Calculated properties

We ran r2SCAN+D3(BJ) on HgPbS2 in R3m and found that its hole mass (harmonic mean over directions) is 0.481 m_e.

We ran DFT-r2SCAN on a nanosheet of BiSn2PCl2 and found that its mean electron effective mass is 0.11 electron masses.

When ZrSnO3 in P4mm is calculated with DFT-r2SCAN, the hole mass (harmonic mean over directions) is 0.546 m_e and the energy relative to the Pm-3m structure is -120.4 meV/atom.

When Zr2N2S in P-3m1 (-1.2% biaxial strain in the (11-20) plane) is calculated with PET-OMat-S+D3(BJ) (machine-learned potential) (remark: without LO-TO splitting), the highest zone-center phonon frequency is 597 cm⁻¹.

When MoW3O12 in P4mm (+2% biaxial strain in the (001) plane) is calculated with DFT-PBEsol, the lattice constant a is 5.427 Å, the lattice constant c is 7.760 Å, the density is 6.099 g/cm³, the mean distance to the nearest neighbour is 1.849 Å, the shortest distance from W to its first shell of neighbours is 1.765 Å and the longest distance from W to its first shell of neighbours is 1.932 Å.

We ran WC on a nanosheet of GeS (germanium(II) sulfide) and found that its hole mass (harmonic mean over directions) is 0.188 m_e.

We ran DFT-PBE on Al4CuRu in I422 (+0.5% uniaxial strain along [110]) and found that its density of states within about 0.2 eV of the Fermi level is 0.512 states/eV per atom, its energy relative to the unstrained cell is 0.170 meV/atom and its uniaxial stress, positive in tension is 0.758 GPa.

When LiBiSn2O6 in P4/mmm is calculated with mBJ, the calculated smallest direct gap is 3.700 eV.

We ran DFT (LDA) on AlGaBAs3 in P3m1 (+0.8% biaxial strain in the (0001) plane) and found that its energy relative to the unstrained cell is 1.381 meV/atom and its mean in-plane stress, positive in tension is 1.431 GPa.

When Al4RhRu3 in Im-3m is calculated with DFT-PBE, the lowest optical phonon at the zone centre (negative if imaginary) is 107.8 cm⁻¹.

We ran DFT (LDA) on B4N3Sb in Imm2 (remark: doubtful: it includes the strain energy of another functional's geometry) and found that its formation energy is -0.1 eV per atom.

We ran DFT (LDA) on ReMoSe4 in Cm and found that its density of states within about 0.2 eV of the Fermi level is 0.429 states/eV per atom.

When ZnAu3 in Pm-3m (on the lattice of Au3Cd) is calculated with DFT-r2SCAN (remark: doubtful), the mean Fermi velocity is 10.63 10⁵ m/s.

When IrTe2 in P-3m1 (-1.5% biaxial strain in the (11-20) plane) is calculated with DFT-r2SCAN, the calculated band gap is 0.0 eV. Experiment gives unstrained IrTe2 (C2/m) a band gap of 0 eV (a metal, no gap).

When SnGe2N4 in P2_1/m (-1.5% biaxial strain in the (100) plane) is calculated with DFT-PBEsol, the calculated band gap is 1.2 eV.

When ZnCu2Ni in P4/mmm is calculated with DFT-PBE, the formation energy is -0.1 eV per atom.

We ran DFT-PBEsol on Hf2Al2O7 in C2/m and found that its calculated smallest direct gap is 3.431 eV.

When Cu2GeTe3 (copper germanium telluride) in Cc is calculated with rev-vdW-DF2, the density of states within about 0.4 eV of the Fermi level is 0.249 states/eV per atom.

We ran PBE+D3(BJ) on HfSSe in P3m1 (+3% uniaxial strain along [0001]) and found that its mean transverse strain is -0.118 %.

We ran DFT-PBEsol on a nanosheet of MoO3 (molybdic anhydride) and found that its electron affinity is 6.8 eV.

When a nanosheet of CAsH6F is calculated with HSEsol (remark: doubtful), the electron affinity is 2.2 eV.

When Li2CuO2 (dilithium cuprate) in C2/c (-1.5% uniaxial strain along [100]) is calculated with PW91, the density of states within about 0.2 eV of the Fermi level is 0.577 states/eV per atom.

When YP (yttrium(III) phosphide) in Fm-3m is calculated with DFT-PBE, the bulk modulus is 86 GPa.

We ran SCAN on Pb3C2Ge in P3m1 and found that its density of states within about 0.2 eV of the Fermi level is 0.203 states/eV per atom.

When InCuGeS4 in I-4 (-1.2% biaxial strain in the (001) plane) is calculated with DFT-PBE, the lattice constant a is 5.562 Å, the lattice constant c is 10.37 Å, the density is 3.927 g/cm³, the mean distance to the nearest neighbour is 2.306 Å, the shortest distance from In to its first shell of neighbours is 2.505 Å and the longest distance from In to its first shell of neighbours is 2.505 Å. Measurements on unstrained InCuGeS4 (tetragonal) find a density of 4.02 g/cm³ (directly measured).

We ran CHGNet 0.3.0 (machine-learned potential) on FeCrNa2F6 in C2/m and found that its volume is 12 Å³ per atom.

When BaCaO4 in P2_1/c is calculated with r2SCAN+D4, the volume is 15 Å³ per atom.

We ran DFT-PBEsol on wurtzite indium monoantimonide (+1.5% uniaxial strain along [1-100]) and found that its volume is 35 Å³ per atom. Experiment gives unstrained InSb (F-43m) a volume of 33.98 Å³/atom (diffraction).

We ran DFT (LDA) on VTi2CN2 in C2/m (-1.5% biaxial strain in the (100) plane) and found that its density of states within about 0.4 eV of the Fermi level is 0.414 states/eV per atom, its energy relative to the unstrained cell is 8.098 meV/atom and its mean in-plane stress, positive in tension is -9.773 GPa.

When SnTiSe4 in P2/m is calculated with DFT (LDA), the formation energy is -0.7 eV per atom.

When a sheet of As4S3Te3 is calculated with DFT-PBE, the ionization potential is 4.8 eV.

When GePb7C7Sn in P3m1 is calculated with MACE-MPA-0 (machine-learned potential), the shear modulus (Hill average) is 15.53 GPa, the Young's modulus (Hill average) is 43.22 GPa, the elastic constant C11 is 123.7 GPa, the elastic constant C12 is 61.55 GPa, the elastic constant C13 is 40.67 GPa and the elastic constant C33 is 84.51 GPa.